First-principles data

[r2SCAN meta-GGA] BaInSb (P3m1): theoretical bandgap energy = 0.61 eV
[HSE06 hybrid DFT] cubic Ti6IrBi intermetallic (No. 200), ε_biax = +1.5% in the (001) plane, all other strains zero: theoretical bandgap energy = 0.00 eV
[HLE17] rhombohedral In3Ga2P3As2 (No. 160): theoretical bandgap energy = 0.28 eV
[HSE12s] cubic strontium palladium fluoride SrPdF6 (No. 225): theoretical bandgap energy = 5.33 eV
[BLYP] monoclinic Ni3Sn4 intermetallic (No. 12), shear strain of +1.2% between the [010] and [100] directions: theoretical bandgap energy = 0.00 eV; vs experimental value: unstrained Ni3Sn4 (C2/m): band gap = 0 eV (metallic, no gap)
[HSEsol] monoclinic ScSb2S4Br (No. 12): theoretical bandgap energy = 1.87 eV
[HSEsol] orthorhombic francium potassium bromide FrK4Br5 (No. 71), +1.2% axial strain in the [010] direction: theoretical bandgap energy = 5.10 eV
[RS-DDH+SOC] tetragonal Al2S2Te (No. 109): theoretical bandgap energy = 3.86 eV
[OFR2] monoclinic VNi intermetallic (No. 11), +0.8% axial strain in the [010] direction: theoretical bandgap energy = 0.00 eV
[HSE06 hybrid DFT] cubic V2MoRe intermetallic (No. 216): theoretical bandgap energy = 0.00 eV
[DD-PBE0] monoclinic SnSi3Ge6 (No. 8): theoretical bandgap energy = 0.54 eV
[r2SCAN meta-GGA] trigonal magnesium cadmium zinc oxide MgCdZnO3 (No. 156), -1.5% equibiaxial strain in (0001): theoretical bandgap energy = 0.97 eV
[DFT-LDA] orthorhombic gallium aluminum nitride GaAl2N3 (No. 44): theoretical bandgap energy = 3.28 eV; vs experimental value: GaAl2N3 (alloy, P63mc): band gap = 4.87 eV (film, optical transmittance and reflectance)
[GGA-PBEsol] rhombohedral lanthanum scandium indium oxide LaScIn2O6 (No. 148), using the LaAlIn2O6 cell parameters: theoretical bandgap energy = 3.10 eV
[r2SCAN meta-GGA] monoclinic Ag2Al2Se3S (No. 5): theoretical bandgap energy = 1.97 eV
[GGA-PBEsol] tetragonal NbW4 intermetallic (No. 87): theoretical bandgap energy = 0.00 eV
[HSE06 hybrid DFT] orthorhombic Ag2ZnSiS2Se2 (No. 42): theoretical bandgap energy = 1.60 eV
[HSE06 hybrid DFT] BaCa2I6 (P-31m): theoretical bandgap energy = 4.93 eV
[DFT-LDA] monoclinic PtSi3C3Sn (No. 6): theoretical bandgap energy = 0.00 eV
[GGA-PBEsol] trigonal In3Al3P2As4 (No. 156): theoretical bandgap energy = 0.53 eV
[GW (G0W0@PBE)] monoclinic hafnium zirconium titanium oxide HfZr2TiO8 (No. 6), ε_biax = +3% in the (001) plane, all other strains zero: theoretical bandgap energy = 5.38 eV
[HSE06 hybrid DFT] orthorhombic GaAlPBi (No. 25): theoretical bandgap energy = 0.39 eV
[TM] tetragonal hafnium zirconium oxide HfZrO4 (No. 88): theoretical bandgap energy = 4.35 eV
[TASK] orthorhombic cadmium mercury zinc selenide CdHgZnSe3 (No. 25), using the CdHgZnS3 cell parameters: theoretical bandgap energy = 1.55 eV
[MS1] orthorhombic lead sulfide PbS2 (No. 58): theoretical bandgap energy = 0.99 eV
[HSE06 hybrid DFT] tetragonal titanium boride Ti3B2 (No. 127): theoretical bandgap energy = 0.00 eV
[sX-LDA] tetragonal Ga2S2Se (No. 109): theoretical bandgap energy = 3.03 eV
[GGA-PBEsol] trigonal Cs3NaMoWO8 (No. 156), -0.5% equibiaxial strain in (0001): theoretical bandgap energy = 4.65 eV
[r2SCAN meta-GGA] tetragonal BaYLi2 intermetallic (No. 123): theoretical bandgap energy = 0.00 eV
[GGA-PBEsol] tetragonal Lu4Si3GeS4 (No. 121): theoretical bandgap energy = 0.00 eV
[CAM-B3LYP] cubic rubidium lithium scandium chloride Rb2LiScCl6 (No. 225): theoretical bandgap energy = 8.52 eV
[HSE06 hybrid DFT] tetragonal WTi5C3N3 (No. 99): theoretical bandgap energy = 0.00 eV